Computed values

## trigonal TiZr2N3 [P-3m1, No. 164]
PET-OMat-S (machine-learned potential) results
average volume per atom: 11.3 Å³ per atom

## rhombohedral Hf3VWC5 [R3m, No. 160]
AM05 results
average volume per atom: 11.0 Å³ per atom

## trigonal CrTiZrN3 [P3m1, No. 156]
MACE-MPA-0 (machine-learned potential) results
average volume per atom: 10.0 Å³ per atom

## δ′-niobium nitride [P63/mmc, No. 194]
LDA results
average volume per atom: 10.4 Å³ per atom
measured: volume 10.55 Å³/atom (diffraction)

## hexagonal ordered Ge0.5Si0.5O2 [P63, No. 173]
rigid-ion Morse (force field) results
remark: doubtful
average volume per atom: 18.9 Å³ per atom

## Rb2Sn2O5 [P4/mmm]
SevenNet-0 (machine-learned potential) results
average volume per atom: 17.0 Å³ per atom

## cubic MnCoAgGe [F-43m, No. 216]
PBEsol results
average volume per atom: 13.5 Å³ per atom

## rhombohedral Cu4VNi3O8 [R-3m, No. 166]
PBE+U results
average volume per atom: 9.8 Å³ per atom

## WSSe [R3m], +0.75% biaxial strain in the (0001) plane
GFN1-xTB (tight binding) results
average volume per atom: 17.7 Å³ per atom

## rhombohedral antimony, at p = 3 GPa
PET-OMat-S (machine-learned potential) results
average volume per atom: 29.9 Å³ per atom
measured: Sb (R-3m) at ambient pressure: volume 30.20 Å³/atom (diffraction)

## half-Heusler MgAuSn [F-43m]
PBE results
average volume per atom: 23.0 Å³ per atom
measured: volume 21.95 Å³/atom (diffraction)

## tetragonal MnPdPtCo [P4mm, No. 99]
PBE results
average volume per atom: 13.9 Å³ per atom

## Ti2SiGeN4O2 [P1], -1% biaxial strain in the (001) plane
PBEsol results
average volume per atom: 14.6 Å³ per atom

## tetragonal Re2MoO9 [P4/mmm, No. 123]
r2SCAN results
average volume per atom: 13.4 Å³ per atom

## monoclinic In2YAlN4 [C2, No. 5]
PET-OMat-S+D3(BJ) (machine-learned potential) results
average volume per atom: 14.7 Å³ per atom

## TiSi2O6 [C222], C222 order with 33% unlike pairs
rigid-ion Morse (force field) results
average volume per atom: 15.4 Å³ per atom

## monoclinic TiSi3O8 [P2/m, No. 10]
PBE results
average volume per atom: 8.7 Å³ per atom

## rhombohedral ordered Mg0.5Cd0.5Sn0.5Ge0.5O3 [R3, No. 146], uniaxial strain ε = +1% along [1-100]
PBEsol results
average volume per atom: 11.0 Å³ per atom

## trigonal ordered ZnS0.5Se0.5 [P3m1, No. 156]
PBE results
average volume per atom: 21.8 Å³ per atom

## rhombohedral Al4BiAs2Sb [R3m, No. 160]
LDA results
average volume per atom: 25.8 Å³ per atom

## RhPtAl2 [P4/mmm]
PBEsol results
average volume per atom: 13.7 Å³ per atom

## tetragonal ordered W0.5Mo0.5O3 [P4mm, No. 99]
MACE-MPA-0 (machine-learned potential) results
average volume per atom: 14.6 Å³ per atom

## chalcopyrite copper gallium diselenide
SevenNet-0 (machine-learned potential) results
average volume per atom: 22.6 Å³ per atom
measured: volume 21.76 Å³/atom (293 K, diffraction)

## rhombohedral IrCu2Al [R3m, No. 160]
r2SCAN results
average volume per atom: 12.8 Å³ per atom